Calculated properties

According to HSE06, chromium vanadate (space group #12) (in the NiVO4 lattice) has a theoretical E_gap of 2.09 eV. As measured, CrVO4 (Cmcm) has an optical gap of 2.62 eV (from a Tauc plot for direct transitions, at room temperature, by optical absorption, on a pressed polycrystalline pellet).
At the HSE06 level, Hf3VCo4 (space group P4/mmm) (+2% biaxial strain in the (001) plane) shows a theoretical E_gap of 0.00 eV.
According to HSE06, ZrRuSi (space group #62) (ε_[001] = +1.2%, uniaxial) has a theoretical E_gap of 0.00 eV. As measured, unstrained ZrRuSi (Fe2P type, P-62m) has a band gap of 0 eV (a metal, no gap).
At the HSE06 level, MnSnCl6 (space group P312) (remark: not the ground state) shows a theoretical E_gap of 2.22 eV.